First-principles data

Sr₂ZrNbO₆ (strontium zirconium niobium oxide) in P4/m | revTPSS | D(E) averaged from about 0.4 eV below to about 0.4 eV above EF: 0.225 states/eV per atom
Cr in Im-3m, (111) surface, 6.5 Å film | r2SCAN | D(E) averaged from about 0.2 eV below to about 0.2 eV above EF: 1.277 states/eV per atom
Cd2SeS in P-4m2 | r2SCAN | hole effective mass (harmonic mean over directions): 0.297 m0 | GH: 16.12 GPa | polycrystalline Young's modulus (Hill): 44.17 GPa | mixing enthalpy with respect to F4̄3m CdSe and F4̄3m CdS: 5.688 meV/atom | VRH Poisson's ratio: 0.370 | longitudinal sound speed in the polycrystalline material: 3.900 km/s
ClF₃ (chlorine trifluoride) in Cmc2₁ | PET-MAD-S 1.6+D3(BJ) (machine-learned potential) | atomic volume: 15 Å^3/atom; vs lab value: ClF3 (P21/c): volume 16.09 Å³/atom (diffraction)
Ce₂NiSi₃ (cerium nickel silicide) in P6̄m2, (112̄0) facet, d_slab = 4.0 Å | PBEsol | average nearest-neighbour interatomic distance: 2.451 Å | z_max − z_min of the slab's atomic positions: 2.383 Å | shortest nearest-neighbor distance: 2.279 Å
ScGaO₃ (scandium gallium oxide) in Pnma, (100) facet, d_slab = 10.8 Å | PBE | CBM depth below vacuum: 3.8 eV
SiSSe in P3m1, sheet, 3 layers | PBE+D3(BJ) | energy of cleavage: 0.4 J m-2
InGaAl2P4 in P3m1, (11-20) surface, 7.8 Å film | SCAN | valence band maximum below the vacuum level: 5.9 eV
NaCrO₂ (sodium chromium oxide) in C2/m, neutral antisite Na on the Cr sublattice (Na_Cr), calculated in a cell of 32 atoms | PBEsol (remark: doubtful: the moment doesn't fit the electron count, so bands are partly filled on this k-mesh) | net spin magnetization integrated over the cell: 2.337 Bohr magnetons | maximum spin magnetic moment on a single atom: 2.591 Bohr magnetons
HfTa₄NbN₆ (hafnium tantalum niobium nitride) in Cm | r2SCAN (remark: doubtful: it includes the strain energy of another functional's geometry) | formation enthalpy: -1.2 eV/atom
TiNbCN in P-1, neutral Ti-on-Nb antisite, 32-atom cell, from the pure elements | PBEsol | ΔEf: -1.0 eV
Ga2AlNAs2 in I-4m2, (100) surface, 3.8 Å film | PET-OMat-S+D3(BJ) (machine-learned potential) | surface energy per unit area: 0.7 J m-2